DFT results

Compound, Symmetry, System, Method, Remark, Calculated smallest direct gap [eV], observed
Zn3S2Te, P3m1, -1% biaxial strain in the (0001) plane, HSEsol, -, 1.208, -
NNaO3, R3m, -, HSE06@PBE, -, 4.686, -
matlockite (PbFCl), P4/nmm, -, PW91, -, 3.418, "optical gap = 4.59 eV (single crystal, transmission edge)"
AlPO4, I-4, -1.2% uniaxial strain along [110], HSE06@PBE, -, 7.592, -
Pb2HfTiO6, P4/mmm, -, LDA, -, 1.533, -
CdCl2, R-3m, "[0001], [1-100] shear strain component = +4.5%", HSE06@PBE, -, 4.900, "unstrained CdCl2 (R-3m): band gap = 6.4 eV (single crystal, near-normal-incidence reflectance)"
rutile F2Ni, P4_2/mnm, -, mBJ, -, 6.347, band gap = 9.0 eV
O10PdPtTe4, P-1, -, r²SCAN, -, 0.723, -
LaAlSi2O7, C2, -, HSE06@PBE, -, 6.678, -
zircon-type O4PSc, I4_1/amd, "(001) biaxial strain, ε = -1%", HSE06, -, 7.109, -
Y3GeF5, P-62m, -, mBJ, -, 1.491, -
ordered AlP0.75As0.25, I-42m, -, GW (G0W0@PBE), -, 2.249, -
GeSiO4, Cmmm, +3% shear strain between [001] and [010], GW (G0W0@PBE), -, 5.034, -
C6PbSi5, Cm, -, GLLB-SC, -, 1.897, -
Cd2HfZrO6, R3, -, PBE, -, 2.561, -
Mo3S3Te5W, Pm, -, GW (G0W0@PBE), -, 1.324, -
GaScO3, R-3c, on the lattice of InScO3, r2SCANh, -, 3.843, -
ordered W0.25Mo0.75O3, Pm, -, rev-vdW-DF2, -, 2.245, -
GaInO3, I4/mcm, -, HSE06@PBE, -, 1.812, "GaInO3 (β-Ga2O3 type, C2/m): band gap = 3.3 eV (approximate)"
TiSiO4, Cmmm, +2% biaxial strain in the (001) plane, PBEsol, -, 1.126, -
rock-salt SrSe, Fm-3m, -, HSE06@PBE, -, 3.791, "smallest direct gap = 4.47 eV (NaCl type, single crystal, 2 K, direct gap at X point)"
Ti3ZrO8, Cmmm, on the lattice of Hf3ZrO8, PBEsol, -, 1.105, -
Ga6Se7, P21/m, at 2 GPa, PBEsol0, doubtful, 1.096, -
Al2As3Bi2Br3, -, 2D slab, HSE06, -, 1.549, -